* TlPaCl5 (C2/c): HSE06 calculated least direct gap 3.27 eV
* rock-salt RbCl (Fm-3m): r2SCAN+rVV10 shear modulus 8.7 GPa, Young's modulus 22.6 GPa, Poisson ratio 0.30, density 2.86 g/cm³, hydrostatic bulk modulus 18.6 GPa, universal anisotropy index 3.7; vs lab value: shear modulus = 7.69 GPa (rock salt, 300 K, Hill average of single-crystal elastic constants, resonance), Young's modulus = 19.73 GPa (NaCl structure, polycrystal, 298 K, Voigt-Reuss-Hill average of single-crystal constants, from single-crystal elastic constants), Poisson's ratio = 0.29 (cubic, 293 K, polycrystalline average calculated from single-crystal elastic data), density = 2800 kg/m³ (cubic, 298 K), bulk modulus = 16.3 GPa (295 K, average of room-temperature measurements in Landolt-Börnstein)